First-principles data

formula  space group  system  experiment  method  theoretical band-gap energy [eV]
Ti2S3  Immm  -  -  LDA  0.0
sodium lithium tantalum sulfide Na2LiTaS4  P-42m, no. 111  +2% strain applied along the [100] axis  -  EV93  3.3
Ruddlesden–Popper Sr3Ti2O7  I4/mmm  +1.5% shear strain between [100] and [001]  unstrained Sr3Ti2O7 (I4/mmm): optical gap 3.22 eV (taken as an indirect gap, at an unstated temperature, by photocurrent spectroscopy)  optB88-vdW  2.0
RhPtCuAl intermetallic  Pmmm, no. 47  -  -  LDA (VWN)  0.0
SrZnHgAl2 intermetallic  Cmcm, no. 63  -  -  HSE  0.0
D022 TaAl3  I4/mmm  +2% biaxial strain in the (001) plane  unstrained TaAl3 (I4/mmm): band gap 0 eV (metallic, no gap)  HISS+SOC  0.0
Au3AgCu2  P4/mmm  on the lattice of Pd3AgCu2  -  GGA-PBEsol  0.0
AcLu3O4Se2  Cm  -  -  HSE  2.8
chromium diboride  P6_3/mmc, no. 194  -  CrB2 (P6/mmm): band gap 0 eV (a metal, no gap)  HSE  0.0
Zn3CdSSeTe2  Cm, no. 8  -  -  LDA  0.7
potassium calcium cadmium telluride K2CaCd2Te4  C2/m, no. 12  -  -  r²SCAN  1.8
GaAl2Bi3 intermetallic  Imm2, no. 44  at the lattice parameters of GaAl2Sb3  -  M11  3.7